First-principles data

[HSE06] Na2SnSe3 [P21/c]: cell volume per atom = 29.0 A^3/atom
[r²SCAN+U] high-pressure clinoenstatite (MgSiO3) [C2/c]: cell volume per atom = 10.1 A^3/atom; vs lab value: MgSiO3 (Pbca): volume 10.39 Å³/atom (diffraction)